| Crystal | Space group | System | Method | Remark | Result | lab value |
|---|---|---|---|---|---|---|
| (100) TiHfN surface | Pmn21 | film thickness 7.8 Å | AM05 | - | DOS near EF (about ±0.2 eV) 0.771 states/eV per atom | - |
| (110) CuCo2 surface | I4/mmm | film thickness 3.6 Å | DFT-PBE | - | avg. NN distance rNN 2.376 Å; slab thickness d between the centres of the outermost atoms 1.865 Å; minimum interatomic distance 2.325 Å | - |
| VWO4 | Cmmm | - | PET-OMat-S (machine-learned potential) | doubtful: it relaxed to a cell whose proportions differ from the given one's by over 8% | lowest q = 0 optical phonon frequency ν_opt (minus sign if imaginary) 153.6 1/cm | - |
| Zn4Te3Se | P-43m | - | PET-OMAD-S+D3(BJ) (machine-learned potential) | - | Voigt–Reuss–Hill shear modulus 23.78 GPa; isotropic Young's modulus in the Voigt–Reuss–Hill (VRH) scheme 62.67 GPa; frequency of the highest optical mode at Γ in the computed cell 205.6 1/cm; mixing energy relative to ZnSe and ZnTe in the F-43m structure 15.29 meV/atom | - |
| SnRbCsI6 | F-43m | neutral Rb vacancy (V_{Rb}), 36-atom supercell, elemental reference states | MACE-MPA-0+D3(BJ) (machine-learned potential) | - | formation enthalpy 3.62 eV | - |
| (100) Hf2N2O surface | C2/m | film thickness 4.4 Å | PBE0+D3(BJ) | - | calculated bandgap 3.15 eV | - |
| Al2BP3 | Pm | - | DFT-PBE | - | hole effective mass mh* harmonically averaged over directions 0.336 m₀ | - |
| NbTiSi4 | Amm2 | Ge-on-Si substitution (Ge_{Si}) (site 4 of 4), dopant: Ge, 5% | DFT-PBEsol | - | lattice constant a 3.580 Å; unit cell dimension b 3.532 Å; cell length c 13.63 Å; average distance from the impurity site to the 8 nearest atoms 2.616 Å; relative change in volume per atom 0.655 % | - |
| (11-20) Al2AsSb surface | R3m | film thickness 10.5 Å | PBEsol+D3(BJ) | - | calculated minimum direct energy gap 1.024 eV | - |
| TaN | - | (11-20) film, about 7 Å thick, with Mo for the outermost Ta | HSEsol | - | net magnetic moment μ 0.20 μB per atom | - |
| SnGeSi2O8 | Cmmm | neutral O vacancy (V_{O}) (next to 1 Ge and 2 Si), 24-atom supercell, elemental reference states | MACE-MPA-0+D3(BJ) (machine-learned potential) | - | formation enthalpy 4.57 eV | - |
| As3N5 | Imm2 | - | GLLB-SC | - | electron effective mass 0.25 m₀ | - |
| (11-20) Sn2SbBr surface | P-6m2 | film thickness 4.3 Å | hybrid DFT (HSE06) | - | E_vac − E_VBM 4.80 eV | - |
| 1T-titanium ditelluride | P-3m1 | Sb-on-Te substitution (Sb_{Te}), sublattice concentration 1/18 | DFT (LDA) | doubtful: it includes the strain energy of another functional's geometry | energy of substitution 1.01 eV | - |
| (110) KCsF2 surface | P4/mmm | film thickness 11.7 Å | HSE06@PBE | - | calculated bandgap 6.28 eV | - |
| α-cristobalite GeO2 | P41212 | (100) surface, 10.0 Å film | PBE0@PBE | - | calculated minimum direct energy gap 5.885 eV | bulk GeO2 (rutile, P42/mnm): band gap = 4.68 eV (10 K, optical absorption) |